Computed values

compound & symmetry & case & functional & remark & result & measured \\
\hline
Ag3 K1 Se2(110) surface & C2/m & 8.5 Å thin film & GGA-PBE & - & electron affinity χ 3.12 eV & - \\
Co1 Ge1 Ni1 Si1(010) surface & Pmc2_1 & 11.6 Å thin film & GGA-PBEsol & - & average distance from each atom to its closest neighbor 2.264 Å; slab thickness d between the centres of the outermost atoms 10.34 Å; smallest interatomic separation 2.218 Å & - \\
Au1 Ni1 Sn8(010) surface & C222 & 11.4 Å thin film & DFT-LDA & - & surface formation energy 0.50 J/m^2 & - \\
F4 Na1 Y1 & - & (11-20)-cut slab, ~8 Å thick ({110} of the parent cubic lattice), outermost Y replaced by Sb & GGA-PBE & - & ionization potential (IP) 6.46 eV & - \\
Al2 Li1 Rh1 & Fm-3m & Ge-for-Al substitution (Ge(Al)), substitution level 1/16 & PET-OMat-S (machine-learned potential) & - & substitutional energy 0.54 eV & - \\
Al1 Au1 Te2 & P3m1 & - & r²SCAN & doubtful: it includes the strain energy of another functional's geometry & formation enthalpy -0.23 eV atom⁻¹ & - \\
Na2 S1(110) surface & Fm-3m & 6.8 Å thin film & GGA-PBE & - & ionization potential (IP) 4.50 eV & - \\
Co1 Hf2 Mn1 & P4/mmm & - & LDA (VWN) & - & DOS within ~0.2 eV of E_F 0.574 states/eV per atom; mean carrier speed at the Fermi energy 2.741 10⁵ m/s & - \\
Ba1 Br6 Th1 & Pmma & - & HSE & - & theoretical largest spacing between adjacent energy levels near the Fermi level 4.039 eV; theoretical energy separation between the highest filled and lowest empty states 4.039 eV & - \\
S2 Se1 Zr1 & Pm & - & r²SCAN+rVV10 & - & theoretical min. direct gap 1.234 eV & - \\
3R-WS2 & R3m & - & rev-vdW-DF2 & - & atomic volume 18.0 Å3/atom & volume = 17.74 Å³/atom (diffraction) \\
S1 Se1 Sn1 & P2/m & P-for-Se substitution (P(Se)), substitution level 1/8 & PBE+D3(BJ) & doubtful: the moment doesn't fit the electron count, so bands are partly filled on this k-mesh & theoretical largest spacing between adjacent energy levels near the Fermi level 0.345 eV; theoretical energy separation between the highest filled and lowest empty states 0.000 eV & S1 Se1 Sn1 (alloy, P-3m1): band gap = 1.59 eV (nanostructure, diffuse reflectance) \\
Ba2 Mn1 Sb4 Ti1(100) surface & I-4m2 & 8.9 Å thin film & PET-OMat-S (machine-learned potential) & - & surface formation energy 0.46 J/m^2 & - \\
β-ZrSi & Cmcm & (010) surface, 5.0 Å film & GGA-PBE & - & workfunction 3.25 eV & - \\
BaSrNF & R3m & (11-20) surface, 7.7 Å film & PBE+D4 & doubtful: it includes the strain energy of another functional's geometry & surface formation energy 0.75 J/m^2 & - \\
Cr1 Si4 W1(100) surface & Cmmm & 4.4 Å thin film & DFT-LDA & doubtful & DOS within ~0.2 eV of E_F 0.781 states/eV per atom & - \\
Ga1 N3 Sr3 & P6_3/m & - & r²SCAN & - & bulk elastic modulus 67 GPa & - \\
Co5 Ge5 Ni3 Si3 & Pm & - & SevenNet-0 (machine-learned potential) & - & formation enthalpy -0.37 eV atom⁻¹ & - \\
Mg1 O3 Zn2 & I-4m2 & Fe-for-Zn substitution (Fe(Zn)), doped at 1 in 18, biaxially strained by -2.4% in the (001) plane & r²SCAN & doubtful: the moment doesn't fit the electron count, so bands are partly filled on this k-mesh & theoretical largest spacing between adjacent energy levels near the Fermi level 1.445 eV; theoretical energy separation between the highest filled and lowest empty states 0.000 eV & Mg1 O3 Zn2 (alloy, P63mc): band gap = 3.99 eV (film, optical transmission) \\
CaCuP & P63/mmc & (11-20) surface, 8.0 Å film & optB88-vdW & - & electron affinity χ 2.71 eV & - \\
Al1 In4 N8 Sc1 Y2 & P3m1 & - & RPBE & doubtful: it includes the strain energy of another functional's geometry & formation energy referenced to the P3m1 phases of In2YAlN4 and In2YScN4 4.061 meV atom⁻¹ & - \\
ordered InP0.8Sb0.2 & R3m & - & PET-OMat-S+D3(BJ) (machine-learned potential) & without LO-TO splitting & highest optical phonon frequency at Γ 322 1/cm & - \\
C1 N3 Zr4 & R-3m & neutral vacant C site (Va(C)), 32-site supercell, all Δμ = 0 relative to the elemental phases & GGA-PBE & - & formation energy E_f 1.71 eV & - \\
TaB & Fm-3m & (001) surface, 18.4 Å film & GGA-PBE & - & workfunction 4.81 eV & TaB (Cmcm): work function = 2.9 eV \\